When Co₂B (I4/mcm, #140) is calculated with SOGGA11, the cell volume per atom is 9.1 Å^3/atom. When Co2B (I4/mcm) is measured, the volume is 8.85 Å³/atom (diffraction).